Simulation summary

K2Ca2Cl5Br (space group Cmmm) by PBE0@PBE -> calculated band gap E_g 6.49 eV
GaMg6LiO8 (space group No. 123) by vdW-DF-cx -> calculated band gap E_g 2.35 eV
AsNbS4, isolated sheet by GGA-PBEsol -> calculated band gap E_g 0.00 eV
In (space group I4/mmm) by optB86b-vdW -> calculated band gap E_g 0.00 eV [measured: band gap 0 eV (a metal, no gap)]